formula, space group, system, functional, result, observed
GaAlPSb, "Pmm2, No. 25", -, PBE, a-axis lattice constant 4.137 Å; lattice parameter b 4.143 Å; lattice parameter c 5.880 Å; mass density 4.110 g/cm^3; mean nearest-neighbour distance 2.491 Å, -
BiSbTe3, -, "sheet, +3% biaxial strain in its plane", PET-OMAD-S (machine-learned potential), "E_strain 10.18 meV atom⁻¹; average in-plane stress σ_2D (+ tensile, − compressive) 1.635 N/m", -
Sr3CoIrO6, "R-3c, No. 167", -, PBEsol, a-axis lattice constant 9.551 Å; lattice parameter c 11.00 Å; mass density 6.992 g/cm^3; mean nearest-neighbour distance 2.147 Å; shortest O–X distance (X in the first shell) 2.021 Å; maximum distance from O to its first-shell neighbors 2.134 Å, "a = 9.621, c = 11.154 Å (X-ray powder diffraction)"
InSnTe2, P4/mmm, -1% biaxial strain in the (001) plane, LDA, mean atomic volume 29.3 Å³/atom, -
TaNbC2, Pmmn, -, SevenNet-l3i5 (machine-learned potential), incompressibility 311 GPa, -
PrBi2O4Br, P4/mmm, -, PBE+U, net magnetization 0.25 μ_B/atom, -
SnGeSi4N8, Pm, -3% uniaxial strain along [001], PBEsol, a-axis lattice constant 7.763 Å; lattice parameter b 3.024 Å; lattice parameter c 7.664 Å; mass density 4.310 g/cm^3; mean nearest-neighbour distance 1.756 Å; shortest N–X distance (X in the first shell) 1.688 Å, -
LiRuIn2, "Fm-3m, No. 225", -, LDA, DOS within ~0.2 eV of E_F 0.480 states/eV per atom; average Fermi velocity 6.592 10⁵ m/s, -